First-principles data

crystal; symmetry; system; observed; method; remark; result
NiAl2; P-3m1; Sn substituting for Al, 1 in 18; -; DFT-PBEsol; -; DOS near EF (about ±0.4 eV) 0.443 states/eV per atom
ordered Si0.5Ge0.5O2; P63; -; -; r2SCANh; -; calculated Eg 5.62 eV
NdY; R-3m; (11-20) surface, 3.6 Å film; -; MACE-MPA-0 (machine-learned potential); not the ground state; surface energy 1.02 J m-2
S4 Sn1 Ta1; P2/m; -; -; rev-vdW-DF2; -; calculated Eg 0.00 eV
magnesium metasilicate(100) slab; C2/m; t_film = 15.5 Å; -; DFT-PBEsol; -; ionization potential 6.56 eV
hexagonal tungsten silicide; -; -; a = 4.614, c = 6.414 Å (hexagonal), density = 10.12 g/cm³ (CrSi2 type (C40), X-ray density); DFT (r2SCAN); -; "a-axis length 4.582 Å; lattice parameter c 6.611 Å; volumetric mass density 9.948 g/cc; ⟨dNN⟩ 2.564 Å; closest atom–atom distance 2.557 Å"
ordered Mg0.5Zn0.5O; I41/amd; -; -; SevenNet-0 (machine-learned potential); -; V/N 9.9 Å3/atom
ordered In0.75Ga0.25N(11-20) slab; R3m; t_film = 3.4 Å; -; DFT-PBEsol; -; E_vac − E_CBM 4.26 eV
ordered WS1.5Se0.5; Pmc21; -; -; PBE+D3(BJ); -; calculated Eg 0.83 eV
ordered NiGe0.5Si0.5(010) slab; P21/m; t_film = 10.1 Å; -; DFT-PBE; doubtful: it includes the strain energy of another functional's geometry; surface energy 1.62 J m-2
CaGaN; P4/nmm; O substituting for N, 1 in 8; -; DFT-PBEsol; -; substitutional energy -3.47 eV
epsilon-iron monosilicide; -; -; formation enthalpy = -80.39 kJ/mol (298 K, calorimetry by Körber and Oelsen); DFT (r2SCAN); doubtful; formation energy -0.28 eV per atom
S1 Sb4 Se2 Te3; -; neutral missing selenium atom (3-fold site) in a sheet, 20 atoms/cell; -; SCAN; doubtful; E_vac − E_CBM 4.14 eV
orthorhombic calcium titanium trioxide; -; -; band gap = 3.4 eV; DFT-PBE; -; calculated Eg 2.48 eV
Ti2HfCN2; P-3m1; Bi substituting for Ti, 1 in 8; -; DFT (r2SCAN); -; "a-axis length 3.170 Å; lattice parameter c 7.692 Å; mean dopant–neighbour distance over the 6 closest atoms 2.379 Å; relative variation of the volume per atom 5.997 %"
S1 Se1 Sn3 Te1(11-20) slab; P3m1; t_film = 4.2 Å; -; DFT (r2SCAN); -; calculated smallest direct gap 1.545 eV